First-principles data

rev-vdW-DF2 run on BP (P-6m2) finished: shear modulus (Hill average) = 46.50 GPa, Young's modulus (Hill average) = 114.4 GPa, energy relative to the P63/mmc structure = 3.65 meV/atom, Poisson's ratio (Hill average) = 0.231 [lab value: BP (F-43m): shear modulus = 157 GPa (polycrystal, derived from nanoindentation modulus and X-ray bulk modulus), Young's modulus = 324 GPa, Poisson's ratio = 0.19]